Simulation summary

Q: What does HSE06 give for gamma-MoC [P-6m2, hexagonal] (uniaxially strained by -2% along [1-100])?
A: The calculated energy gap is 0.00 eV.
In experiments on unstrained MoC (phase not stated), the band gap is 0 eV (a metal, no gap).

Q: What does PBEsol+DMFT give for Fe2 Mn1 [Immm, orthorhombic] (remark: not the ground state)?
A: The calculated energy gap is 0.00 eV.

Task: estimate the vdW-DF3-opt1 result for Bi2 Ca2 Cs1 Rb1 [P4mm, tetragonal].
Answer: calculated energy gap 0.88 eV

Task: estimate the LDA result for Cd1 Fe1 Hf2 [P4/mmm, tetragonal] (in the unit cell of Hf2FeIn).
Answer: calculated energy gap 0.00 eV

Q: What does HSE06 give for SnHgZn2S4 [I-42m] (-3% biaxial strain in the (001) plane)?
A: The calculated energy gap is 1.81 eV.

Task: estimate the WC result for Mg4 Na3 Y1 [P4/mmm, tetragonal].
Answer: calculated energy gap 0.00 eV

Task: estimate the r2SCAN+D4 result for C2H4S2 [Pna21, orthorhombic] (1.5 GPa).
Answer: calculated energy gap 2.03 eV

Q: What does HSEsol give for SnIn6Te10 [R-3m] (on the lattice of SnSb6Te10)?
A: The calculated energy gap is 0.00 eV.

Task: estimate the DD-RSH-CAM result for Mg1 Se2 Te4 Zn5 [P3m1, trigonal] (+1.2% biaxial strain parallel to (0001)).
Answer: calculated energy gap 1.94 eV

Task: estimate the HSE06 result for Cl6 Ge1 Sr1 [R-3m, rhombohedral] (remark: doubtful: it relaxed to a cell whose proportions differ from the given one's by over 8%).
Answer: calculated energy gap 3.52 eV

Q: What does HSE06 give for SiO2 [Cc] (-0.75% biaxial strain in the (001) plane)?
A: The calculated energy gap is 7.46 eV.
When unstrained SiO2 (phase not stated) is measured, the band gap is 8.8 eV.

Task: estimate the GGA-PBEsol result for high-temperature V3O5 (2.5 GPa).
Answer: calculated energy gap 0.00 eV
In experiments on V3O5 (P2/c) at ambient pressure, the optical gap is 0.62 eV (298 K).

Q: What does HSEsol give for Hf3 Si4 Ta4 Ti1 [Amm2, orthorhombic]?
A: The calculated energy gap is 0.00 eV.

Task: estimate the BLYP result for Ni1 Ti8 [I4/mmm, tetragonal].
Answer: calculated energy gap 0.00 eV

Q: What does GGA-PBEsol give for Cd3Mg3S2Te4 [Pm]?
A: The calculated energy gap is 0.78 eV.

Q: What does HSE12s+SOC give for HfPt2Se5Te [P3m1] (+0.75% biaxial strain in the (0001) plane)?
A: The calculated energy gap is 0.00 eV.

Task: estimate the HISS result for L10 VRh.
Answer: calculated energy gap 0.00 eV

Q: What does M08-SO give for Rb2PtBrCl2I [Amm2]?
A: The calculated energy gap is 5.07 eV.

Task: estimate the GGA-PBEsol result for TaPd7 [I4/mmm] (+3% biaxial strain in the (110) plane).
Answer: calculated energy gap 0.00 eV

Task: estimate the PBEsol+DMFT result for Fe1 Lu1 Si1 [P4/nmm, tetragonal].
Answer: calculated energy gap 0.00 eV

Task: estimate the r2SCAN+D3(BJ) result for Sb1 Se1 [Imm2, orthorhombic].
Answer: calculated energy gap 0.00 eV

Q: What does mTASK give for As1 In3 Se4 Zn1 [P1, triclinic] (P1 chemical order, 39% hetero-pairs)?
A: The calculated energy gap is 1.96 eV.

Q: What does HSE06 give for Cs2 F5 Mn1 [P4/mmm, tetragonal] (+0.5% biaxial strain parallel to (001)) (remark: not the ground state)?
A: The calculated energy gap is 3.19 eV.

Q: What does GGA-PBEsol give for Ti [Fd-3m, cubic]?
A: The calculated energy gap is 0.00 eV.
Experiment gives Ti (P63/mmc) a band gap of 0 eV (a metal, no gap).

Task: estimate the HSE06+D3(BJ) result for C4H5N3S [P-1].
Answer: calculated energy gap 5.02 eV

Q: What does GLLB-SC give for inverse spinel Mg2TiO4 [Imma, orthorhombic] (+3% biaxial strain in (001), no Poisson relaxation)?
A: The calculated energy gap is 4.98 eV.

Task: estimate the HSE06 result for Hf1 O5 Pb1 Si1 [C2/c, monoclinic].
Answer: calculated energy gap 4.69 eV

Q: What does GGA-PBEsol give for Al3 As1 In1 P3 [P3m1, trigonal]?
A: The calculated energy gap is 1.32 eV.

Q: What does r²SCAN give for Pt1 Rh5 Ta1 Ti1 [Pmm2, orthorhombic] (in the unit cell of TiTaCo5Pt)?
A: The calculated energy gap is 0.00 eV.

Q: What does RS-DDH give for Ca1 F6 Li1 Lu1 [P3, trigonal]?
A: The calculated energy gap is 12.48 eV.

Q: What does rSCAN give for BaGa2SnO6 [P4/mmm]?
A: The calculated energy gap is 0.00 eV.

Q: What does r2SCAN+D3(BJ)-ATM give for C6H3I2NSe3 [P-1, triclinic] (uniaxially strained by +3% along [010])?
A: The calculated energy gap is 0.45 eV.